monoclinic ordered InSe0.75S0.25 [P2/m], ultrathin sheet, thickness 1 layer / HSE06+D3 / calculated smallest direct gap 2.489 eV
tetragonal TaSi2C3 (100) [I-4m2], 9.5-Å-thick slab / MS1 / work function 4.20 eV
tistarite (Ti2O3) / AM05 / calculated band gap 0.00 eV; vs experiment: band gap = 0.1 eV (corundum, earlier experiment)
Pd3Te4 [R-3m] / PET-OMAD-S (machine-learned potential) / lowest optical phonon at the zone centre (negative if imaginary) 29.69 cm⁻¹
trigonal BaNbRhO6 (11-20) [P312], 7.9-Å-thick slab / PBEsol+DMFT (remark: doubtful: differences from other cells or methods may come from unequal k-meshes, smearings or other settings) / largest lasting moment of a d shell in the paramagnet 0.134 μB / largest instantaneous moment of a d shell 1.340 μB / mass enhancement of the quasiparticles 1.006
tetragonal Hf5Fe4Ga [P4/mmm] / PET-OMat-S (machine-learned potential) / formation energy -0.33 eV per atom
beta-ZrSi, Pb at the Si position (PbSi), 1-in-12 replacement / r2SCAN / lattice constant a 3.805 Å / lattice constant b 10.05 Å / lattice constant c 3.803 Å / mean distance from the doped site to its 9 nearest neighbours 2.861 Å / change in volume per atom 3.201 %
triclinic Ta5Cu [P-1] / MS-B86bl / density of states within about 0.4 eV of the Fermi level 0.846 states/eV per atom